DFT results

In experiments on Zr0.5Ti0.5O2 (alloy, Pbcn), the band gap is 3.65 eV (diffuse reflectance at room temperature). ordered Zr0.5Ti0.5O2 (Pmc21) was studied in DFT-PBE, where its calculated width of the largest electronic gap close to E_F equals 2.806 eV and its calculated energy of the lowest unoccupied state relative to the highest occupied state equals 2.806 eV.
The point defect V(O)^{0} (site 2 of 2) in ordered Hf0.5Zr0.5GeO4 (C2) (cell size N_atoms = 24) was studied in HSE06@PBE, where its calculated width of the largest electronic gap close to E_F equals 4.021 eV and its calculated energy of the lowest unoccupied state relative to the highest occupied state equals 4.021 eV.
Within PBE+D3(BJ), MgCdZn6O8 (Cm) is found to have a calculated width of the largest electronic gap close to E_F of 0.850 eV and a calculated energy of the lowest unoccupied state relative to the highest occupied state of 0.850 eV.
Within DFT-PBE, the point defect S(P) (site 1 of 5) in GaAl5P5As (Cm) (with 20% sulfur) is found to have a calculated width of the largest electronic gap close to E_F of 1.492 eV and a calculated energy of the lowest unoccupied state relative to the highest occupied state of 0.000 eV.
The point defect P(Ge) (next to 1 Ge and 3 Si) in ordered Ge0.75Si0.25 (R3m) (1 in every 21 substituted) was studied in DFT-r2SCAN, where its calculated width of the largest electronic gap close to E_F equals 0.552 eV and its calculated energy of the lowest unoccupied state relative to the highest occupied state equals 0.000 eV.
Experiment gives undoped AlN (adamantine, P63mc) a band gap of 6.2 eV (300 K). The point defect Ge(Al) in layered hexagonal AlN (P63/mmc) (1 in every 16 substituted) was studied in DFT-PBEsol, where its calculated width of the largest electronic gap close to E_F equals 1.900 eV and its calculated energy of the lowest unoccupied state relative to the highest occupied state equals 0.000 eV.
The point defect V(O)^{0} (next to 2 Hf and 1 Sn) in Hf2TiSnO8 (Immm) (cell size N_atoms = 24) was studied in mBJ, where its calculated width of the largest electronic gap close to E_F equals 2.005 eV and its calculated energy of the lowest unoccupied state relative to the highest occupied state equals 2.005 eV.
The point defect V(Hf)^{0} in Hf3GeO8 (P-43m) (cell size N_atoms = 24) was studied in DFT-HSE06, where its calculated width of the largest electronic gap close to E_F equals 3.932 eV, its calculated energy of the lowest unoccupied state relative to the highest occupied state equals 1.078 eV, its total spin magnetic moment of the cell equals 4 μB and its largest local spin magnetic moment μ_spin equals 0.667 μB.
Within DFT-PBEsol, the point defect V(Rb)^{0} in KRb2Au3Sb2 (R-3m) (cell size N_atoms = 32) is found to have a calculated width of the largest electronic gap close to E_F of 0.669 eV and a calculated energy of the lowest unoccupied state relative to the highest occupied state of 0.000 eV.
In experiments on undoped Si (diamond cubic, Fd-3m), the band gap is 1.1 eV. Within DFT-PBEsol, the point defect Li(i)^{0} in diamond cubic Si (cell size N_atoms = 32) is found to have a calculated width of the largest electronic gap close to E_F of 0.451 eV and a calculated energy of the lowest unoccupied state relative to the highest occupied state of 0.000 eV.
The point defect Al(As)^{0} (site 4 of 4) in In2Al5As7 (I-4m2) (cell size N_atoms = 28) was studied in DFT (LDA), where its calculated width of the largest electronic gap close to E_F equals 0.338 eV and its calculated energy of the lowest unoccupied state relative to the highest occupied state equals 0.000 eV.
Within DFT-PBEsol, CdSbS2Br (C2/m) is found to have a calculated width of the largest electronic gap close to E_F of 1.555 eV and a calculated energy of the lowest unoccupied state relative to the highest occupied state of 1.555 eV.
Experimentally, Ga0.25Al0.75N (alloy, P63mc) has a band gap of 5.2 eV (film, doped, 295 K, photoluminescence). The point defect Ga(Al)^{0} (site 1 of 3) in ordered Ga0.25Al0.75N (P3m1) (cell size N_atoms = 32) was studied in HSE06@PBE, where its calculated width of the largest electronic gap close to E_F equals 4.678 eV and its calculated energy of the lowest unoccupied state relative to the highest occupied state equals 4.678 eV.
Experiment gives SiC (4H, P63mc) a band gap of 3.26 eV (300 K). SiC (Cm) was studied in HSE06@PBE, where its calculated width of the largest electronic gap close to E_F equals 3.032 eV and its calculated energy of the lowest unoccupied state relative to the highest occupied state equals 3.032 eV.
ordered TiNCl0.5Br0.5 (Pmm2) was studied in PBE+D3(BJ), where its calculated width of the largest electronic gap close to E_F equals 0.594 eV and its calculated energy of the lowest unoccupied state relative to the highest occupied state equals 0.594 eV.
Within r2SCAN+rVV10, a neutral Pb vacancy in PbSnO2 (I-4m2) (32-atom cell) is found to have a calculated width of the largest electronic gap close to E_F of 0.826 eV and a calculated energy of the lowest unoccupied state relative to the highest occupied state of 0.000 eV.